barium thiosilicate (Ba$_{2}$SiS$_{4}$) in Ama2, no. 40, Al$_{Si}$, 1 in every 4 substituted by BLYP (remark: doubtful: it includes the strain energy of another functional's geometry) -> substitution energy 0.15 eV
O6 Ru1 Sc1 Sr2 in R$\bar{3}$, no. 148 by r2SCAN-L (remark: not the ground state) -> largest spin moment on one atom 1.952 μB; vs lab value: O6 Ru1 Sc1 Sr2 (P21/c): ordered moment 1.97 μB (for Ru, 3 K, neutron powder diffraction)
Ge1 Pt1 Ta1 in P2$_{1}$/m, no. 11 by DFT-HSE06 -> bulk modulus 202 GPa
Ba2 Cu1 Sn3 in Fmmm, no. 69, V$_{Cu}^{×}$, 24-atom supercell, elemental reference states by DFT-r2SCAN -> formation energy 0.47 eV
Ir2 Pd1 Y3 in C2/m, no. 12, Pt$_{Pd}$, 1 in every 4 substituted by DFT-PBEsol -> density of states within about 0.4 eV of the Fermi level 0.449 states/eV per atom
F7 K1 Ti2 in Cmmm, no. 65, Ti$_{i}^{×}$, 30-atom supercell, elemental reference states by DFT-HSE06 (remark: doubtful: it includes the strain energy of another functional's geometry) -> formation energy 2.70 eV
Pt1 S6 Sn2 in C2/m, no. 12 by rev-vdW-DF2 -> electron effective mass 0.44 electron masses
Pd1 Pt2 Sc3 Sn3 in P$\bar{6}$2m, no. 189 by WC -> density of states within about 0.4 eV of the Fermi level 0.382 states/eV per atom
(10$\bar{1}$0) Au1 In1 Y1 surface in P$\bar{6}$2m, no. 189, 6.6 Å thick by DFT-PBEsol -> theoretical band gap 0.00 eV
Al3 Hf12 Mg1 in P4/mmm, no. 123, Mg$_{Al}^{×}$ (site 1 of 2), 32-atom supercell, elemental reference states by DFT-r2SCAN -> formation energy 1.29 eV
H2 K2 S1 Se1 in P1, no. 1 by DFT-PBEsol (remark: doubtful) -> hole mass (harmonic mean over directions) 3.424 m_e
Cs1 Hg2 Se2 Te2 Tl1 in C2, no. 5 by DFT-r2SCAN -> onset of strong absorption (10 per μm) 1.921 eV, refractive index at 193 nm 1.620, extinction coefficient at 193 nm 1.526
Ga3 N6 Sc2 Y1 in C2/m, no. 12, V$_{N}^{×}$ (site 1 of 2), periodic cell with 36 atoms by DFT-r2SCAN -> mean outward shift of the defect site's first shell of neighbours 0.049 Å, largest shift of a host atom 0.154 Å
Al2Sn2Si2O11 in P-1 by rev-vdW-DF2 -> electron effective mass 0.50 electron masses
Ag2 Ca1 Ge2 in I4/mmm, no. 139 by r2SCAN+rVV10 -> density of states within about 0.2 eV of the Fermi level 0.283 states/eV per atom
Ca2 Ge2 Ni1 Ru1 in P$\bar{4}$m2, no. 115 by DFT-r2SCAN -> lattice constant a 4.109 Å, lattice constant c 6.950 Å
Ca1 Ge2 P2 in R$\bar{3}$m, no. 166, freestanding sheet, 1 layer thick by r2SCAN+rVV10 -> formation energy -0.39 eV per atom
(11$\bar{2}$0) La1 Lu1 O2 surface in R$\bar{3}$m, no. 166, 8.4 Å thick by DFT-HSE06 (remark: doubtful: it includes the strain energy of another functional's geometry) -> surface energy 1.38 J/m²
Al4 Ga1 In1 N2 P4 in Cm, no. 8 by DFT-r2SCAN -> longitudinal speed of sound in a polycrystal 7.271 km/s, transverse speed of sound in a polycrystal 4.109 km/s, elastic Debye temperature 524.0 K
beryllium diphosphide (BeP$_{2}$) in C2/c, no. 15 by TM -> theoretical widest gap near the Fermi level 0.951 eV, theoretical gap between filled and empty levels 0.951 eV
Cd1 Mg2 O4 Zn1 in I$\bar{4}$2m, no. 121 by DFT-PBEsol -> lowest optical phonon at the zone centre (negative if imaginary) 123.9 cm⁻¹
As2 Ba1 Na4 in R$\bar{3}$m, no. 166 by DFT-r2SCAN -> theoretical smallest direct gap 1.159 eV
Al2 Ir1 Sc1 in Cmcm, no. 63 by DFT-HSE06 -> theoretical band gap 0.00 eV
(010) Hf3 P1 Te3 surface in P2$_{1}$/m, no. 11, 9.6 Å thick by MVS -> density of states within about 0.2 eV of the Fermi level 0.390 states/eV per atom
Th2Zn17-type Y$_{2}$Fe$_{17}$N$_{3}$, V$_{Fe}^{×}$ (site 3 of 4), 44-atom supercell, elemental reference states by r2SCAN+rVV10 (remark: doubtful: it includes the strain energy of another functional's geometry) -> formation energy 2.71 eV
B2 Fe5 in Cmmm, no. 65 by AM05 -> density of states within about 0.2 eV of the Fermi level 0.629 states/eV per atom, spin polarisation near the Fermi level -13.99 %, largest spin moment on one atom 2.464 μB
(101) Ni4 Rh3 surface in I4/mmm, no. 139, 7.8 Å thick by SevenNet-l3i5 (machine-learned potential) -> surface energy 2.35 J/m²
AlB2-type vanadium diboride in P6/mmm, no. 191 by DFT-HSE06 -> density of states within about 0.4 eV of the Fermi level 0.289 states/eV per atom
TiNb4Mo5 in P4/mmm, (101) surface, 12.5 Å film by DFT-r2SCAN -> theoretical band gap 0.00 eV
chalcopyrite CuBS$_{2}$, Au$_{Cu}$, 1 in every 8 substituted by DFT-HSE06 -> theoretical widest gap near the Fermi level 2.798 eV, theoretical gap between filled and empty levels 2.798 eV; vs lab value: undoped CuBS2 (I-42d): band gap 3.61 eV (powder, UV-Vis diffuse reflectance)
Fe1 Nb2 Ta3 in Cmmm, no. 65 by HSE03 -> density of states within about 0.4 eV of the Fermi level 1.001 states/eV per atom, spin polarisation near the Fermi level 1.28 %, largest spin moment on one atom 2.829 μB
Ag1 Au3 La2 in Fmmm, no. 69, Cd$_{Au}$ (site 1 of 2), 1 in every 18 substituted by DFT-HSE06 -> density of states within about 0.4 eV of the Fermi level 0.607 states/eV per atom